DFT results

[MACE-MPA-0 (machine-learned potential)] ScIn3O6 in Cm: ΔEf = -2.15 eV atom⁻¹
[PBEsol] W2MoN3 in Cm, (010) surface, 8.6 Å film (remark: doubtful: it includes the strain energy of another functional's geometry): surface energy per unit area = 2.17 J m⁻²
[PBEsol] NiW2 (101) in I4/mmm, slab thickness = 8.9 Å: surface energy per unit area = 3.28 J m⁻²
[HSEsol] ordered Ga0.5Al0.5Te, neutral gallium antisite on the tellurium site (next to 3 Ga) in a sheet, -0.8% in-plane biaxial strain, 36-atom supercell (remark: doubtful): net spin magnetic moment per cell = 1 μB
[PBE] In3AgNi (11-20) in P3m1, slab thickness = 4.6 Å: ⟨dNN⟩ = 2.714 Å, slab thickness between the outermost nuclei = 2.759 Å, shortest interatomic distance = 2.670 Å
[PBEsol] LiAg2Cl2Br (11-20) in P3m1, slab thickness = 3.8 Å: calculated band gap = 2.60 eV
[SCAN] P-AuBr, ultrathin sheet, 2-layer stack: average electron effective mass = 0.82 mₑ
[PBEsol] Cs2IBr in I4/mmm, Se substituting for Br, under -0.8% of biaxial strain in the (001) plane, 1 in 8: ΔE_sub = 3.04 eV
[PBE] hexagonal LaCl3 (0001) in P63/m, slab thickness = 4.4 Å: IP = 8.25 eV
[optB88-vdW] Al2PtLi in Fm-3m, neutral aluminum antisite on the platinum site, 32-atom host supercell: near-Fermi-level density of states (DOS, window half-width ≈ 0.4 eV) = 0.198 states/eV per atom
[PBEsol] RuO2 in P42/mnm, chlorine substitutional on oxygen, with 25% chlorine: cell parameter a = 4.809 Å, lattice constant c = 3.138 Å, average distance from the dopant site to its 3 nearest neighbors = 2.347 Å, volume change per atom = 16.37 %
[PBE] low-temperature covellite (CuS), (001) face, slab thickness = 5.5 Å: calculated band gap = 0.00 eV
[LDA] PbGeO4 in Pmn21 (remark: doubtful: the gap is so narrow that the bands may be inverted): mh* (harmonic average over directions) = 1.744 mₑ
[PBEsol] KSbO3 in R-3 (remark: doubtful): mh* (harmonic average over directions) = 3.771 mₑ
[PBE+D3(BJ)] Fe3SSe2 in P3m1, ultrathin sheet, thickness 1 layer (remark: doubtful): near-Fermi-level density of states (DOS, window half-width ≈ 0.2 eV) = 0.987 states/eV per atom
[PBE] Ag6Sc3Na3As4P2 in P321, neutral phosphorus-site vacancy, 36-atom host supercell: mean radial displacement of the defect's first coordination shell (positive outward) = -0.080 Å, maximum atomic displacement in the host lattice = 0.215 Å
[LDA] phenacite-type Ge3N4 (0001), slab thickness = 7.7 Å: calculated band gap = 0.85 eV
[r²SCAN] eta-Sn4Au (001) in Ccce, slab thickness = 13.1 Å (remark: doubtful: it includes the strain energy of another functional's geometry): surface energy per unit area = 0.49 J m⁻²
[LDA] L12 Pt3Ti (111), slab thickness = 13.5 Å (remark: doubtful: it includes the strain energy of another functional's geometry): surface energy per unit area = 2.17 J m⁻²
[HSE06@PBE] cubic spinel In2CdO4: calculated maximum gap around the Fermi energy = 2.284 eV, calculated HOMO-LUMO gap = 2.284 eV
[PBE] NbRuBa2O6 in P4/mmm, nitrogen substitutional on oxygen (next to 2 Nb), with 16.7% nitrogen: spin polarization near the Fermi level = -13.22 %
[PBE+D3(BJ)] γ-GaSe, ultrathin sheet, 4-layer stack (remark: doubtful): IP = 5.22 eV; vs expt.: GaSe (P-6m2): ionisation energy = 5.4 eV (ultraviolet photoemission in ultrahigh vacuum)
[LDA+SOC] PtSTe, ultrathin sheet: calculated band gap = 0.65 eV
[PBE+D3] InP (110), slab thickness = 12.6 Å: calculated smallest valence-to-conduction band gap at the same k-point = 0.989 eV; vs expt.: bulk InP (F-43m): band gap = 1.34 eV (298 K)